DFT results

Co₂Yb in Fd3̄m, #227, Al on the Co site (Al_Co), 1 out of 16 by PBEsol+SOC (remark: 4f moments left out) → density of states within about 0.4 eV of the Fermi level 1.145 states/eV per atom, net spin moment of the cell 17.16 μB, largest spin moment on one atom 1.350 μB, largest orbital moment on one atom, in size 0.108 μB
iron monoboride (FeB) in Cmcm, #63, Ag on the Fe site (Ag_Fe), 1 out of 12 by GGA-PBEsol → density of states within about 0.4 eV of the Fermi level 0.750 states/eV per atom, spin polarisation near the Fermi level -47.85 %, net spin moment of the cell 10.29 μB, largest spin moment on one atom 1.110 μB
TaZrSeTe₃ in P3m1, #156, neutral Te vacancy (V_Te) (site 2 of 3), 24 atoms per supercell by HSE06+D3(BJ) → density of states within about 0.4 eV of the Fermi level 0.480 states/eV per atom
AlFrGe in P4/nmm, #129 by GGA-PBEsol (remark: doubtful) → density of states within about 0.4 eV of the Fermi level 0.169 states/eV per atom
Ti2Ag in I4/mmm by HISS → density of states within about 0.4 eV of the Fermi level 0.402 states/eV per atom
W₆Nb₅Ta₃ in Amm2, #38 by WC → density of states within about 0.4 eV of the Fermi level 0.826 states/eV per atom
Mo₂W₄VTa in P4̄m2, #115 by AM05 → density of states within about 0.4 eV of the Fermi level 0.460 states/eV per atom
GaZnPdIr₂FeTi₂ in I2₁2₁2₁, #24 by GGA-PBEsol → density of states within about 0.4 eV of the Fermi level 0.366 states/eV per atom, spin polarisation near the Fermi level 8.15 %, largest spin moment on one atom 0.492 μB, energy of mixing from Ti2FeIr2PdZn2 and Ti2FeIr2PdGa2 in the P-4m2 structure -3.332 meV/atom
Ni₂PtSc₃ in P4/mmm, #123, Zr on the Sc site (Zr_Sc) (8-fold site), 1 out of 12 by mBEEF → density of states within about 0.4 eV of the Fermi level 0.645 states/eV per atom
ZrLaSi in P4/nmm, #129 by HSE → density of states within about 0.4 eV of the Fermi level 0.844 states/eV per atom
GaAu₂Sr in P6₃/mmc, #194, Ag on the Au site (Ag_Au), 1 out of 16 by HSE → density of states within about 0.4 eV of the Fermi level 0.389 states/eV per atom
BiPdMg₄ in C2/c, #15 by HISS → density of states within about 0.4 eV of the Fermi level 0.271 states/eV per atom
IrMgSrGe₂ in I4̄m2, #119, neutral Ir vacancy (V_Ir), 25 atoms per supercell by r²SCAN → density of states within about 0.4 eV of the Fermi level 0.487 states/eV per atom
Sn₅Ge₆C in Cm, #8 by GGA-PBEsol → density of states within about 0.4 eV of the Fermi level 0.159 states/eV per atom
Mo₆NbTi in Amm2, #38, neutral antisite Ti on the Mo sublattice (Ti_Mo) (site 4 of 4), 32 atoms per supercell by r2SCAN+SOC → density of states within about 0.4 eV of the Fermi level 0.677 states/eV per atom
AlTaTiN in P6̄m2, #187 by HSE → density of states within about 0.4 eV of the Fermi level 0.343 states/eV per atom
Zr3Ti5N8 in R-3m, Bi substituting for Zr (site 1 of 2), 11.1% Bi by GGA-PBEsol → density of states within about 0.4 eV of the Fermi level 0.387 states/eV per atom
Sc3Cu2Ga9 in Immm by TM → density of states within about 0.4 eV of the Fermi level 0.338 states/eV per atom
In₅Ir in I4/mcm, #140 by r²SCAN → density of states within about 0.4 eV of the Fermi level 0.356 states/eV per atom
Zn₃Cu₃Au₂ in Pmmm, #47 by N12 → density of states within about 0.4 eV of the Fermi level 0.271 states/eV per atom
Co₈NbTi₃ in Cm, #8, Zr on the Ti site (Zr_Ti) (next to 12 Co and 4 Ti), 1 out of 9 by r2SCAN+SOC → density of states within about 0.4 eV of the Fermi level 1.327 states/eV per atom
Ba3Au2Zn2P4 in P-3m1, Al substituting for Zn, 1 in 8 by HSE → density of states within about 0.4 eV of the Fermi level 0.173 states/eV per atom
Sc2ZnAl3 in R-3m, Lu substituting for Sc, 1 in 8 by GGA-PBEsol → density of states within about 0.4 eV of the Fermi level 0.673 states/eV per atom
Mn₂YSi₂ in I4/mmm, #139 by r²SCAN → density of states within about 0.4 eV of the Fermi level 0.533 states/eV per atom, spin polarisation near the Fermi level -25.58 %, largest spin moment on one atom 2.435 μB [measured: ordered moment 2.4 μB (for Mn, 80 K, neutron powder diffraction)]